First-principles data

| Compound | Symmetry | System | Functional | Result | lab value |
|---|---|---|---|---|---|
| InLiS2 | Pna2_1 | - | r2SCAN meta-GGA | volume per atom 22.9 Å³ per atom | volume = 22.43 Å³/atom (diffraction) |
| YbAu2In4 | P21/m | - | r²SCAN+rVV10 | compression modulus 78 GPa | - |
| AlLa2N3 | C2/c | - | HSE06 hybrid DFT | theoretical Eg 2.57 eV | - |
| 3C-AlN | - | - | r²SCAN+rVV10 | volume per atom 10.4 Å³ per atom | AlN (P63mc): volume = 10.43 Å³/atom (diffraction) |
| BaBi2O6 | P-31m | - | r²SCAN for the defects, against the other code's G0W0 band edges | p-type limit of EF − EV(G0W0) 1.55 eV; n-type doping limit below the G0W0 CBM -1.14 eV | - |
| DyLiO2 | P2_1/c | - | r2SCAN meta-GGA | shallow-donor binding energy in the hydrogenic effective-mass approximation 64.7 meV; orbit radius of a donor electron in the hydrogenic model 9.4 Å; effective static dielectric constant seen by a point charge 11.8 | - |
| La2LiSe3 | P-3m1 | - | r²SCAN+rVV10 | formation energy -2.05 eV atom⁻¹ | - |
| (210) RhHfGe surface | Pnma | - | r2SCAN meta-GGA | ΔE_F* (r2SCAN) -1.971 eV | - |
| BiThTe | P4/nmm | (001) surface | RPBE | hydrogen adsorption energy calculated with the RPBE functional 0.20 eV; energy of adsorption of OH (GGA-RPBE) -1.41 eV; E_ads(H) − E_ads(OH) (RPBE) 1.61 eV | - |
| KCd4As3 | R-3m | (10-14) surface | the study of adsorption in HSE06 (starting from r²SCAN's structures) | CO adsorption energy (HSE06) -0.06 eV | - |
| EuBaO2 | R-3m | - | r2SCAN meta-GGA | formation energy -2.87 eV atom⁻¹ | - |
| W2NiZnO8 | P2/c | - | r²SCAN+U | formation energy -2.01 eV atom⁻¹ | - |